Calculated properties

Sr2Pd (space group I4/mcm), (101) surface, 12.7 Å film by LDA (remark: doubtful: it includes the strain energy of another functional's geometry) => surface energy σ 0.6 J m⁻²
orthorhombic Cd2Zn3S2Se3 (space group Imm2, No. 44), Sb_{Zn} (next to 2 S and 2 Se), 1 of 9 replaced by PBEsol => substitutional energy 2.9 eV
Ti2Ni (space group Fd-3m), Bi substituting for Ti (14-fold site), 1 in 16 by HSE06 => substitutional energy 0.4 eV
Sr2RhPt3Si4 (space group P-4m2), neutral Pt vacancy (4-fold site), 30-atom cell, from the pure elements by PBEsol => E_f 2.9 eV
monoclinic titanium niobium silicide (Ti5Nb5Si6) (space group Cm, No. 8), Va_{Nb} (q = 0) (next to 6 Nb, 5 Si and 4 Ti), 48-site supercell by r2SCAN => mean outward displacement of first-shell atoms from the defect site -0.006 Å, displacement d_max of the most displaced host atom 0.152 Å
orthorhombic intermetallic MgScZn3 (001) (space group Cmcm, No. 63), 8.7 Å slab by LDA => DOS near E_F (about ±0.2 eV) 0.804 states/eV per atom
tetragonal Tl5AgO2S (space group P4/mmm, No. 123) by MACE-MPA-0 (machine-learned potential) => max. Γ phonon freq. (computed cell) 479.6 cm-1
cubic hafnium titanium nickel silicide (HfTi3Ni4Si4) (space group P-43m, No. 215), Ni_{Si} (q = 0) (site 2 of 2), pure-element reservoirs, 24-atom supercell by vdW-DF-C09 (remark: doubtful: it includes the strain energy of another functional's geometry) => E_f 3.4 eV
gallium antimonide (GaSb), (100) film, approximately 14 Å thick, with As on the outermost Sb sites by PBEsol => average nearest-neighbor distance 2.665 Å, thickness d from the bottommost to the topmost atom 10.02 Å, shortest interatomic distance between a substituted site and the remainder of the film 2.535 Å
tetragonal intermetallic BaAg2Al2 (100) (space group P4/nmm, No. 129), 9.2 Å slab by PBEsol => DOS near E_F (about ±0.2 eV) 0.743 states/eV per atom
monoclinic silver indium fluoride (Ag5InF8) (space group C2/m, No. 12), Va_{F} (q = 0) (site 1 of 3), 28-site supercell by PBEsol => calculated widest gap in the density of states around E_F 0.470 eV, calculated E_gap (HOMO-LUMO) 0.000 eV
tetragonal intermetallic VPd (100) (space group P4/nmm, No. 129), 18.3 Å slab by r2SCAN => average nearest-neighbor distance 2.530 Å, extent of the slab's atomic coordinates along the surface normal 16.94 Å, closest atom–atom distance 2.378 Å
hexagonal gold rhodium oxide (AuRhO2) (space group P63/mmc, No. 194), (10-10) face, 10.6 Å slab by HISS+SOC (remark: doubtful: it includes the strain energy of another functional's geometry) => surface energy σ 1.3 J m⁻²
NbV2Mo (space group P4/mmm), (110) surface, 8.7 Å film by r²SCAN+SOC => vacuum work function 4.6 eV
hexagonal zirconium aluminum antimonide (Zr5AlSb3) (space group P63/mcm, No. 193) by r2SCAN => length of lattice vector a 8.686 Å, lattice constant c 5.847 Å
triclinic Ga2AsSb (space group P1, No. 1), Ge_{Sb} (site 3 of 4), 1 of 8 replaced by PBEsol => calculated E_gap (HOMO-LUMO) 0.000 eV
La2Cu4Ga3Sn (space group P-4m2), neutral Sn-on-Ga antisite (4-fold site), 30-atom cell by PBEsol => DOS near E_F (about ±0.4 eV) 0.539 states/eV per atom
monoclinic Cd3Hg2S3Se2 (100) (space group C2, No. 5), 9.4 Å slab by HSE06 => calculated E_g^dir 2.226 eV
tetragonal intermetallic Ta2CuAl5 (space group P4/mmm, No. 123), Cu_{Ta} (q = 0) (next to 8 Al and 4 Cu), pure-element reservoirs, 32-atom supercell by r2SCAN => E_f 0.4 eV
Mg2La3Au3Sn (space group Amm2), (010) surface, 13.1 Å film by r²SCAN+SOC => DOS near E_F (about ±0.2 eV) 0.741 states/eV per atom
orthorhombic magnesium zinc oxide (MgZnO2) (space group Pmc21, No. 26), Va_{O} (q = 0) (site 1 of 2), 32-site supercell by r2SCAN => calculated widest gap in the density of states around E_F 2.678 eV, calculated E_gap (HOMO-LUMO) 2.678 eV [experimental value: MgZnO2 (alloy, P63mc): band gap = 4.5 eV (film)]
Fe2RhPd (space group P4/mmm) by HSE06 (remark: doubtful: the cells may be in different spin or electronic states, so their differences needn't come from the stated change) => DOS near E_F (about ±0.4 eV) 0.424 states/eV per atom
delafossite LaCuO2 (space group R-3m, No. 166), Cd_{Cu}, with 25% cadmium by optB88-vdW => net spin magnetic moment per cell 0.960 μ_B, maximum atom-resolved spin moment 0.168 μ_B
tetragonal copper thallium aluminum sulfide (Cu2TlAlS4) (space group I-4, No. 82) by r2SCAN => ρ 5.001 g/cm^3, average nearest-neighbor distance 2.319 Å, length of lattice vector a 5.449 Å, lattice constant c 10.89 Å, average distance from Cu to its 4 nearest neighbors 2.311 Å
tetragonal intermetallic Ba2Zn (110) (space group I4/mmm, No. 139), 11.5 Å slab by r²SCAN+SOC => vacuum work function 2.4 eV
hexagonal SnAt2 (space group P63mc, No. 186), sheet, 3L by r2SCAN => m_h* (harmonic average over directions) 2.052 m₀
rhombohedral scandium titanium vanadium oxide (Sc2TiVO6) (space group R3, No. 146), Va_{V} (q = 0), 40-site supercell by HSE06 (remark: not the ground state) => net spin magnetic moment per cell 7 μ_B
rhombohedral intermetallic PdAuBi6 (11-20) (space group R-3, No. 148), 7.0 Å slab by r²SCAN+SOC => vacuum work function 4.1 eV
monoclinic Ti7MoCN3 (space group Cm, No. 8), Mo_{i} (q = 0), 36-site supercell by LDA => DOS near E_F (about ±0.4 eV) 0.563 states/eV per atom
CdZn3Te4 (space group R3m), (11-20) surface, 4.4 Å film by HLE16 => CBM depth below vacuum 3.8 eV
tetragonal intermetallic RuCo4In2Ga (space group I4mm, No. 107) by PBEsol => net magnetic moment μ 0.4 μB per atom
orthorhombic lead tin telluride (PbSnTe2) (space group Amm2, No. 38) by r²SCAN+rVV10 => volume per atom 33 Å^3/atom